r2SCAN run on CuNbO3 (space group C2/m) finished: lattice thermal conductivity in its best direction at 300 K by the Boltzmann equation in r2SCAN = 2.49 W/(m K), share of the lattice thermal conductivity in r2SCAN at 300 K that is left in grains of 50 nm = 80 %
HSEsol run on MgGa2Te4 (space group I-4) finished: electronic permittivity = 7.50, lowest optical vibration at Γ = 58 cm⁻¹, highest vibration at Γ, with the longitudinal shift = 271 cm⁻¹
r2SCAN+rVV10 run on AgCuIn2Se4 (space group I-4), (110) surface finished: surface energy = 0.50 J/m²
r2SCAN run on ZnAl2GeN4 (space group I-42m) finished: energy of formation = -0.95 eV per atom
r2SCAN's bands fitted to HSE06's (with spin-orbit coupling) run on CdInAlTe4 (space group I-4) finished: band gap of the bands used, in HSE06 with spin-orbit coupling = 1.74 eV
r2SCAN run on LiCaSb (space group Pnma) finished: shear modulus = 29 GPa, Young's modulus = 70 GPa
phonons alone in r2SCAN, at 300 K run on fluorite-type CoSi2 finished: mean free path of electrons at 300 K = 11.0 nm, phonon-limited resistivity at 300 K = 9.01 μΩ cm [experiment: resistivity = 15 μΩ cm (fluorite, 298 K, approximate)]
HSE06 run on delafossite CuGaO2 finished: volume = 11.0 Å³ per atom [experiment: volume = 11.32 Å³/atom (diffraction)]
r2SCAN with independent particles and HSE06's gap, where absorption reaches 1 per μm run on ordered CdGe0.5Si0.5P2 (space group I-4), gap: HSE06, wavelength: 589, thickness: 500 finished: photon energy at which absorption reaches 1 per μm = 2.36 eV
r2SCAN run on ZnCr5Se8(51-2) slab (space group C2/m) finished: work function = 5.02 eV
HSE06 run on K4BeP2 (space group R-3m) finished: lattice thermal conductivity along a at 300 K by the Boltzmann equation in HSE06 = 1.32 W/(m K), lattice thermal conductivity along b at 300 K by the Boltzmann equation in HSE06 = 1.32 W/(m K), lattice thermal conductivity along c at 300 K by the Boltzmann equation in HSE06 = 1.13 W/(m K), free path beyond which half of the heat is carried at 300 K by the Boltzmann equation in HSE06 = 10.7 nm, mean lattice thermal conductivity with one isotope of each element at 300 K by the Boltzmann equation in HSE06 = 1.26 W/(m K), share of the heat-carrying phonons' scattering that is by four-phonon collisions at 300 K by the Boltzmann equation in HSE06 = 13.2 %
r2SCAN run on YSc2O4(201) slab (space group Pm) finished: surface energy = 1.23 J/m²
r2SCAN run on Rh2ZrSi (space group Pnma), (210) surface finished: surface energy = 2.13 J/m²
r2SCAN+rVV10 run on BaAl3Si (space group I4mm) finished: net moment = 0.00 μB per atom
r2SCAN run on Pr2Ni3Ge5(010) slab (space group Ibam), no spin finished: surface energy = 1.05 J/m²
r2SCAN+rVV10 run on Sc2OsPt (space group Fm-3m) finished: bulk modulus = 175 GPa
optB86b-vdW run on (NO2)PtF6 (space group Cmmm) (remark: the magnetic order is undecided) finished: net moment = 0.10 μB per atom
HSE06 run on Ca6OS5 (space group C2/m) finished: volume = 21.5 Å³ per atom
Meep, on r2SCAN run on Sc4CoRu3 (space group I4/mmm) finished: wire-grid extinction ratio at 193 nm = 14.5 dB, wire-grid transmittance at 193 nm = 33 %
r2SCAN run on KMgBO3 (space group P213) finished: lattice thermal conductivity in its best direction at 300 K by the Boltzmann equation in r2SCAN = 2.43 W/(m K)
r2SCAN run on ScInS3 (space group Cmc21) (remark: without LO-TO splitting) finished: top optical phonon = 368 cm⁻¹
HSE06 run on cubic Mg2Ge finished: computed least direct gap = 1.72 eV, computed band gap with spin-orbit coupling = 0.45 eV, density = 3.10 g/cm³, energy above competing phases = -74 meV/atom [experiment: smallest direct gap = 1.64 eV, band gap = 0.54 eV (antifluorite, 298 K), density = 3.09 g/cm³ (cubic)]
r2SCAN+rVV10 run on SnGeTe3 (space group P-31m) finished: shear modulus = 12 GPa, Young's modulus = 31 GPa
r2SCAN+rVV10, from the optical spectrum run on Y4InTe3 (space group Cmmm) finished: plasma energy of the free electrons = 3.41 eV